Calculated properties

HgPb<sub>3</sub>Se<sub>3</sub>Te (#160) by GFN1-xTB (tight binding) (remark: without LO-TO splitting) → highest phonon wavenumber at q = 0 (without LO–TO splitting) 194 cm-1
Ca<sub>3</sub>S<sub>2</sub>BrCl (#8) by DFT (PBEsol) (remark: without LO-TO splitting) → highest phonon wavenumber at q = 0 (without LO–TO splitting) 282 cm-1
TaP (tantalum phosphide) (#109), -2.4% strain along [110], no Poisson relaxation by DFT (PBEsol) (remark: without LO-TO splitting) → highest phonon wavenumber at q = 0 (without LO–TO splitting) 420 cm-1 [experimental value: unstrained TaP (non-centrosymmetric body-centred tetragonal (NbAs type), I41md): highest zone-centre phonon = 410.9 cm⁻¹ (single crystal, 300 K, polarized micro-Raman)]
Pt2CuIn (Fm-3m) by PET-OMat-S (machine-learned potential) (remark: without LO-TO splitting) → highest phonon wavenumber at q = 0 (without LO–TO splitting) 171 cm-1
rock-salt CrC, (110) biaxial strain, ε = -1.6% by DFT (r2SCAN) (remark: without LO-TO splitting) → highest phonon wavenumber at q = 0 (without LO–TO splitting) 491 cm-1
Ba<sub>2</sub>STe (#160) by DFT (r2SCAN) (remark: without LO-TO splitting) → highest phonon wavenumber at q = 0 (without LO–TO splitting) 183 cm-1
Ir<sub>4</sub>Bi<sub>4</sub>Se<sub>3</sub>S (#146) by PET-OMAD-S (machine-learned potential) (remark: without LO-TO splitting) → highest phonon wavenumber at q = 0 (without LO–TO splitting) 309 cm-1
La4Ti2MgZnN2 (I4/mmm) by DFT (r2SCAN) (remark: without LO-TO splitting) → highest phonon wavenumber at q = 0 (without LO–TO splitting) 633 cm-1